[MVS] TaCo2Al (space group Fm-3m), -0.5% biaxial strain in the (001) plane: magnetization M = 0.50 Bohr magnetons per atom; vs observed: unstrained TaCo2Al (L2_1, Fm-3m): saturation moment per atom = 0.375 μB
[HSE06 hybrid DFT] RaSrCaFeS₆ (space group F4̄3m, No. 216): magnetization M = 0.40 Bohr magnetons per atom
[LC-ωPBE] Ba3NiNb2O9 (space group P-3m1): magnetization M = 0.13 Bohr magnetons per atom; vs observed: saturation moment per atom = 0.1467 μB (polycrystal, in a saturating field, 1.4 K, high-field DC magnetization)
[r2SCAN meta-GGA] Ni₅FeCo₄ (space group P4/mmm, No. 123): magnetization M = 1.41 Bohr magnetons per atom
[r2SCAN meta-GGA] CaEuFe₄Si₄ (space group Cmmm, No. 65), -2% biaxial strain in the (010) plane: magnetization M = 1.51 Bohr magnetons per atom
[DFT (PBEsol)] MnCoAl₂ (space group P4/mmm, No. 123): magnetization M = 0.38 Bohr magnetons per atom
[HSE06 hybrid DFT] Y2CoCrO6 (space group R-3): magnetization M = 0.30 Bohr magnetons per atom
[r2SCAN meta-GGA] Ti₅Co₄Ag (space group P4/mmm, No. 123) (remark: doubtful): magnetization M = 0.46 Bohr magnetons per atom
[r2SCAN meta-GGA] Sr4TiCoO8 (space group Cmmm): magnetization M = 0.07 Bohr magnetons per atom
[HISS] CuCo₃Al₂ (space group P4/mmm, No. 123): magnetization M = 0.55 Bohr magnetons per atom
[HSE03] Cs₄CrTe₄ (space group I4̄2m, No. 121): magnetization M = 0.22 Bohr magnetons per atom
[SCAN+rVV10] IrF4 (space group Fdd2), at 7.5 GPa: magnetization M = 0.20 Bohr magnetons per atom
[DFT (PBEsol)] MnCo₂PdNi₄ (space group Pmmm, No. 47): magnetization M = 1.13 Bohr magnetons per atom
[r2SCAN meta-GGA] monoclinic NiWO₄, +1% biaxial strain in the (010) plane: magnetization M = 0.33 Bohr magnetons per atom
[optPBE-vdW] Mo₃Pt₃Co₂ (space group Pmm2, No. 25): magnetization M = 0.35 Bohr magnetons per atom
[OFR2] CoV (space group Pm3̄m, No. 221), +1% uniaxial strain along [110], other dimensions held: magnetization M = 0.98 Bohr magnetons per atom
[WC+U] Lu₂CrAlO₆ (space group P4/mmm, No. 123) (remark: not the ground state): magnetization M = 0.30 Bohr magnetons per atom
[BEEF-vdW] CoPt₂Pd₅ (space group I4/mmm, No. 139), spins alternating (110) planes: magnetization M = 0.00 Bohr magnetons per atom
[TASK] Ba₄NiSbO₈ (space group Cmmm, No. 65): magnetization M = 0.07 Bohr magnetons per atom
[HSE06+D3] C₁₂H₁₂Br₂Cl₂CuN₂ (space group P1̄, No. 2), -1.5% biaxial strain in the (001) plane: magnetization M = 0.03 Bohr magnetons per atom
[r2SCAN meta-GGA] Ti2FeAuCo2Al2 (space group P-4m2), +1.5% biaxial strain in the (001) plane, other dimensions held: magnetization M = 0.17 Bohr magnetons per atom
[TASK] beta-O, at 0.5 GPa: magnetization M = 1.00 Bohr magnetons per atom
[OFR2] IrNi₇ (space group Fm3̄m, No. 225): magnetization M = 0.59 Bohr magnetons per atom
[HSE06 hybrid DFT] Zn₂CrSe₄ (space group P4̄2m, No. 111): magnetization M = 0.29 Bohr magnetons per atom